Task: estimate the HSEsol result for In3GaN4 (Pm) (+2% uniaxial strain along [010]).
Answer: computed smallest direct gap 0.996 eV

Q: What does PBEsol give for ZnMg2O3 (P-3m1) (-1% uniaxial strain along [0001])?
A: The lattice constant a is 3.003 Å, the lattice constant c is 7.235 Å, the density is 4.760 g/cm³, the mean distance to the nearest neighbour is 2.102 Å, the shortest distance from O to its first shell of neighbours is 2.093 Å and the longest distance from O to its first shell of neighbours is 2.133 Å.

Q: What does SCAN give for L12 Ir3Ta (Pm-3m) (+2.25% biaxial strain in the (001) plane)?
A: The density of states within about 0.2 eV of the Fermi level is 0.327 states/eV per atom, the mean Fermi velocity is 6.527 10⁵ m/s, the energy relative to the unstrained cell is 29.27 meV/atom and the mean in-plane stress, positive in tension is 14.20 GPa.

Q: What does r2SCAN give for MnSi (Pm-3m) (remark: doubtful: a missing or small moment may come from starting with too little spin, or none)?
A: The density of states within about 0.2 eV of the Fermi level is 0.923 states/eV per atom and the mean Fermi velocity is 4.121 10⁵ m/s.

Task: estimate the rigid-ion Morse (force field) result for Zn3MgO4 (P3m1) (+1.5% biaxial strain in the (0001) plane).
Answer: energy relative to the unstrained cell 2.518 meV/atom and mean in-plane stress, positive in tension 2.171 GPa

Task: estimate the PBE+U result for HfFe2BaO6 (R-3c).
Answer: formation energy -2.70 eV/atom

Task: estimate the PBEsol result for β-cristobalite SiO2 (Fd-3m) (-2.4% uniaxial strain along [111]).
Answer: energy relative to the unstrained cell 6.401 meV/atom and uniaxial stress, positive in tension -4.902 GPa

Q: What does PBE give for Pd3PtSiGe3 (Pm) (+2% biaxial strain in the (001) plane)?
A: The density of states within about 0.2 eV of the Fermi level is 0.265 states/eV per atom, the energy relative to the unstrained cell is 7.040 meV/atom and the mean in-plane stress, positive in tension is 3.297 GPa.

Task: estimate the GFN1-xTB (tight binding) result for AlIn7N8 (Pm) (+1% biaxial strain in the (001) plane).
Answer: volume 16.9 Å³/atom

Q: What does PET-OMat-S (machine-learned potential) give for Mo3TaCN (Cm)?
A: The formation energy is -0.29 eV/atom.

Task: estimate the PBE result for Mg4SSeTe2 (P4mm).
Answer: computed band gap 0.97 eV

Task: estimate the PBE result for Mn2Cd3Mg3O8 (Pmm2) (remark: not the ground state).
Answer: volume 11.6 Å³/atom

Q: What does PBE0@PBE give for In8P7As (R3) (-2.4% uniaxial strain along [0001]) (remark: doubtful: the step to a band edge, which was taken from another method's bands, may not hold here)?
A: The computed band gap is 0.42 eV.

Q: What does CHGNet 0.3.0+D3(BJ) (machine-learned potential) give for WMo3S8 (Pmm2) (+1.6% biaxial strain in the (010) plane)?
A: The volume is 17.8 Å³/atom.

Q: What does PBE+D3(BJ) give for Ge2SiN4 (Cc)?
A: The mean electron effective mass is 0.29 m_e.

Q: What does PBEsol give for delafossite CuScO2 (R-3m) (+1.5% shear strain between [11-20] and [1-100])?
A: The energy relative to the unstrained cell is 0.635 meV/atom and the shear stress is 1.081 GPa.

Q: What does MACE-MPA-0 (machine-learned potential) give for Pb3S2Se (P-3m1) (-0.75% uniaxial strain along [11-20])?
A: The volume is 28.2 Å³/atom.

Q: What does MACE-MPA-0+D3(BJ) (machine-learned potential) give for PbZrBa2O6 (Fm-3m)?
A: The formation energy is -2.71 eV/atom.

Q: What does CHGNet 0.3.0 (machine-learned potential) give for B2 MoW?
A: The energy relative to the Cmm2 structure is -11.67 meV/atom.

Task: estimate the PW91+U result for a sheet of Cu2WS4 (+2% uniaxial strain in its plane, at right angles to a shortest lattice vector).
Answer: hole mass (harmonic mean over directions) 0.600 m_e, energy relative to the unstrained cell 2.379 meV/atom and uniaxial stress, positive in tension 0.905 N/m

Q: What does LAK give for SnGeSiO6 (P2)?
A: The mean electron effective mass is 0.46 m_e.

Q: What does LDA give for ZnNiN2Cl2 (Amm2)?
A: The density of states within about 0.2 eV of the Fermi level is 0.422 states/eV per atom.

Q: What does LDA give for rhombohedral PbZrO3 (R3m)?
A: The volume is 14.2 Å³/atom.
When PbZrO3 (Pbam) is measured, the volume is 14.27 Å³/atom (100 K, diffraction).

Task: estimate the PBE result for defect chalcopyrite CdAl2S4 (I-4) (at 4 GPa).
Answer: computed smallest direct gap 3.061 eV
Experimentally, CdAl2S4 (I-4) at ambient pressure has a band gap of 3.94 eV (single crystal, 85 K, transmittance and reflectance).

Q: What does PET-OMat-S (machine-learned potential) give for 2H-SiC (P63mc) (started as wurtzite)?
A: The energy relative to the P63mc (form 1) structure is 6.65 meV/atom.

Q: What does PBEsol give for ZnHgMg2O4 (I4mm)?
A: The density of states within about 0.4 eV of the Fermi level is 0.070 states/eV per atom.

Task: estimate the PBE result for Na2Ti2Sb2O (I4/mmm).
Answer: lattice constant a 4.148 Å, lattice constant c 16.87 Å, density 4.592 g/cm³, mean distance to the nearest neighbour 2.602 Å, shortest distance from Sb to its first shell of neighbours 2.903 Å and longest distance from Sb to its first shell of neighbours 3.568 Å
Experiment gives it a = 4.16, c = 16.558 Å (anti-K2NiF4 type, 150 K, powder neutron diffraction).

Task: estimate the PET-MAD-S 1.6+D3(BJ) (machine-learned potential) result for Mo2Se3Te (P3m1).
Answer: volume 21.8 Å³/atom

Q: What does revPBE give for cubic VN (remark: doubtful: the cell's symmetry or starting geometry may have kept it from a lower structure)?
A: The elastic constant C44 is 127.0 GPa.
In the lab, VN (Fm-3m) shows a C44 of 133 GPa (film, line-focus acoustic microscopy).

Q: What does rSCAN give for SnPbAu2S5 (P3m1) (remark: doubtful: it includes the strain energy of another functional's geometry)?
A: The formation energy is -0.15 eV/atom.

Q: What does MACE-MPA-0 (machine-learned potential) give for W2TaN3 (P-62c)?
A: The bulk modulus is 440 GPa.

Q: What does HSE06 give for B-type Sc2O3?
A: The computed band gap is 5.26 eV.
When Sc2O3 (Ia-3) is measured, the band gap is 6.0 eV (approximate).